DFT results

HSE06 predicts that a two-dimensional (2D) nanosheet of ordered Sn0.5Ge0.5Se (ε_biax = +3% in plane) has a computed bandgap energy of 1.66 eV.
HSE06@PBE predicts that rhombohedral ordered In0.5Ga0.5AlO3 [R3, No. 146] ((0001) plane strained biaxially by +1.6%, remaining dimensions unchanged) has a computed bandgap energy of 4.20 eV.
HSE06@PBE gives rhombohedral perovskite KNbO3 (+2% [0001] uniaxial strain, lateral dimensions fixed) a computed bandgap energy of 4.42 eV.
PBEsol predicts that tetragonal CSi9 [I-4, No. 82] has a computed bandgap energy of 0.72 eV.
vdW-DF-C09 predicts that C54-TiSi2 (under uniaxial strain of +2% in the [001] direction) has a computed bandgap energy of 0.00 eV. In the lab, unstrained TiSi2 (Fddd) shows a band gap of 0 eV (a metal, no gap).
PBEsol gives wurtzite CdSe [P63mc] (+1.5% uniaxial strain along [0001]) a computed bandgap energy of 0.49 eV. In experiments on unstrained CdSe (P63mc), the band gap is 1.75 eV (298 K).
PBEsol predicts that rhombohedral Cu3NiAl4 [R3, No. 146] has a computed bandgap energy of 0.00 eV.
PBE gives In4GaAl3N8 [Cm] (+1% biaxial strain in the (001) plane) a computed bandgap energy of 0.70 eV.
LDA (VWN) predicts that HfPtS4 [P2/m] has a computed bandgap energy of 0.55 eV.
SCAN gives trigonal Se [P3_121, No. 152] a computed bandgap energy of 0.68 eV. In experiments on Se (P3121), the band gap is 1.74 eV (hexagonal, 300 K).
HSEsol gives trigonal ordered MoS1.5Te0.5 [P3m1, No. 156] a computed bandgap energy of 0.66 eV.
LAK gives rhombohedral ordered Sc0.75In0.25N [R-3m, No. 166] (-2% biaxial strain parallel to (0001)) a computed bandgap energy of 1.12 eV.
PBE predicts that TaNb2P3 [P-3m1] has a computed bandgap energy of 0.00 eV.
HSE06@PBE predicts that monoclinic SiCO4 [P2, No. 3] ((001) plane strained biaxially by +4.5%, remaining dimensions unchanged) has a computed bandgap energy of 7.99 eV.
PBE gives cubic ordered Mg0.75Cd0.25O [Pm-3m, No. 221] (in the Mg3ZnO4 lattice) a computed bandgap energy of 1.43 eV.
GFN1-xTB (tight binding) predicts that trigonal TaSi5C6 [P3m1, No. 156] (-0.8% biaxial strain parallel to (11-20)) has a computed bandgap energy of 0.00 eV.
PBEsol gives VOSe [Cmmm] (-3.6% uniaxial strain along [100]) a computed bandgap energy of 0.00 eV.
PBEsol predicts that tetragonal In5AlN6 [P-4m2, No. 115] (+2.25% biaxial strain parallel to (001)) has a computed bandgap energy of 0.00 eV.
r2SCAN predicts that BeZn3Te4 [R3m] has a computed bandgap energy of 2.14 eV.
PBE predicts that orthorhombic TaVO5 [Pmn2_1, No. 31] has a computed bandgap energy of 1.63 eV.
PBEsol gives Cs2BiSbO4 [C2] (C2 order with 33% unlike pairs) a computed bandgap energy of 2.16 eV.
PBE0@PBE predicts that tetragonal ordered Sr0.5Ba0.5HfO3 [P4/mmm, No. 123] (-0.8% biaxial strain parallel to (110)) has a computed bandgap energy of 6.07 eV.
LDA gives W4Se3Te5 [P3m1] a computed bandgap energy of 0.58 eV.
HSE06 gives tetragonal GeSi2 [I-4m2, No. 119] (+1% biaxial strain parallel to (001)) a computed bandgap energy of 0.95 eV.
HSE06@PBE gives AlB2N3 [Imm2] a computed bandgap energy of 4.44 eV.
r2SCAN gives monoclinic Si4CSn3 [Pm, No. 6] (pressure: 2 GPa) a computed bandgap energy of 0.00 eV.
HSE06 gives tetragonal WSe3 [P-42_1m, No. 113] a computed bandgap energy of 0.70 eV.
PBEsol gives trigonal ZrSiC2 [P3m1, No. 156] (pressure: 3 GPa) (remark: doubtful: the gap is so narrow that the bands may be crossed or inverted) a computed bandgap energy of 0.10 eV.
PBE0 predicts that CsPbCl3 [I4/mcm] has a computed bandgap energy of 3.59 eV.
PBE predicts that trigonal GaScBN3 [P3m1, No. 156] has a computed bandgap energy of 2.17 eV.
rSCAN gives tetragonal TiRh [P4/mmm, No. 123] (+3.6% biaxial strain parallel to (001)) a computed bandgap energy of 0.00 eV. In the lab, unstrained TiRh (phase not stated) shows a band gap of 0 eV (a metal, no gap).
revPBE predicts that tetragonal ordered Ag3OCl0.5Br0.5 [P4/mmm, No. 123] has a computed bandgap energy of 0.00 eV.